Simulation summary

With optB86b-vdW+U, we obtain for Cu6SiO8 (F-43m, #216) a volume of 14.2 Å³ per atom.

With PBEsol, we obtain for TiRhCuGa (F-43m, #216) a density of electronic states g(E) within roughly 0.2 eV on either side of the Fermi level of 0.811 states/eV per atom, a Fermi-surface average of vF of 2.799 10⁵ m/s, a Hill shear modulus of 36.73 GPa, a modulus of elasticity (Hill average) of 103.2 GPa, a c11 of 195.0 GPa and a c12 of 175.7 GPa.

Calculations on BaCa3SbTe2Cl (Immm, #71) with AM05 yield a volume of 33.7 Å³ per atom.

Calculations on ordered Mg0.5Zn0.5Se0.25Te0.75 (P-4m2, #115) with MACE-MPA-0 (machine-learned potential) yield an enthalpy of formation of -0.72 eV/atom.

Calculations on Al7P2As3Bi2 (R3m, #160) with SevenNet-l3i5 (machine-learned potential) yield an enthalpy of formation of -0.31 eV/atom.

Calculations on HfV2O4 (Imma, #74) with MN12-SX yield a calculated energy gap of 3.61 eV.

With HSE06, we obtain for ordered LaYP0.5Sb0.5Bi (P2/m, #10) a density of electronic states g(E) within roughly 0.2 eV on either side of the Fermi level of 0.086 states/eV per atom.

With r2SCAN, we obtain for SrCoO6Br (P312, #149) an enthalpy of formation of -1.00 eV/atom.

With vdW-DF2, we obtain for ordered Hf0.5Ti1.5MoPt (I4mm, #107) (biaxial ε∥ = +1.2%, (110) plane) a density of electronic states g(E) within roughly 0.2 eV on either side of the Fermi level of 0.685 states/eV per atom, an energy difference ΔE with respect to the unstrained lattice of 3.227 meV atom⁻¹ and a mean in-plane normal stress in the tension-positive convention of 2.687 GPa.

Calculations on ZrNb2CN2 (I4/mmm, #139) with r2SCAN yield a mass density of 7.673 g/cm3, an average nearest-neighbor distance of 2.202 Å, an a-axis lattice constant of 3.194 Å, a c-axis length of 13.45 Å and a Zr-site bond length averaged over the 6 nearest neighbours of 2.272 Å.

Calculations on EuSn2 (P-3m1) with PBEsol+SOC yield a magnetic moment of 2.31 μ_B/atom.

With PBEsol+DMFT, we obtain for PrNiSi2 (Amm2) a maximum dynamically screened moment of a d shell in the paramagnetic state of 0.052 μB, a maximum equal-time d-shell moment of 0.957 μB and a quasiparticle mass enhancement of 1.073.

With r2SCAN, we obtain for Mg2ZnCd3Se2Te4 (C2, #5) a mh* (harmonic average over directions) of 0.323 m_e, an ω_max(Γ) of the simulation cell of 271.8 cm⁻¹ and a mixing enthalpy with respect to Imm2 MgZn2SeTe2 and Imm2 MgCd2SeTe2 of 1.538 meV atom⁻¹.

Calculations on LiGaC (F-43m) with TM yield an enthalpy of formation of 0.07 eV/atom.

With r2SCAN+D3(BJ), we obtain for PtSSe (P3m1) (at 6 GPa) a lowest Γ-point phonon frequency excluding acoustic modes (imaginary reported as negative) of 40.43 cm⁻¹.

Calculations on ordered Sn0.5Si0.5O2 (I-4, #82) (biaxial ε∥ = +1.5%, (001) plane) with rigid-ion Morse (force field) (remark: doubtful) yield a volume of 22.7 Å³ per atom.

With MGGAC, we obtain for chalcopyrite copper gallium telluride (uniaxially strained by +3% along [110]) a calculated energy gap of 1.30 eV. Measurements on CuGaTe2 (I-42d) find a band gap of 1.24 eV (300 K, p-type).

With r2SCAN, we obtain for AuCd (P4/mmm, #123) a density of electronic states g(E) within roughly 0.2 eV on either side of the Fermi level of 0.245 states/eV per atom, a Fermi-surface average of vF of 15.68 10⁵ m/s, a Drude plasma energy ħω_p averaged over directions of 9.144 eV, an in-plane Drude plasma frequency of 9.143 eV, a free-carrier plasma energy in the c direction of 9.144 eV and a (ρλ)_avg over directions of 9.272 10⁻¹⁶ Ω m².

Calculations on Ti2CSi (Pmc21, #26) with PET-MAD-S 1.6 (machine-learned potential) yield an enthalpy of formation of -0.54 eV/atom.

With r2SCAN, we obtain for ordered K0.5Rb0.5GaF3 (P1, #1) an average bond length from K to its 8 closest atoms of 2.811 Å.

With HSE06, we obtain for K2NaSbO4 (I-4, #82) a calculated energy gap of 4.42 eV.

With OFR2, we obtain for Mg2Zr2Hg (I4/mmm, #139) a volume of 21.3 Å³ per atom.

Calculations on RbPSe3 (Immm, #71) with PBEsol yield a calculated energy gap of 0.65 eV.

With PBEsol, we obtain for SnTiO3 (P21/m) an incompressibility of 44 GPa. Measurements on SnTiO3 (R-3) find a bulk modulus of 23 GPa (synchrotron powder diffraction in a diamond anvil cell to 19 GPa).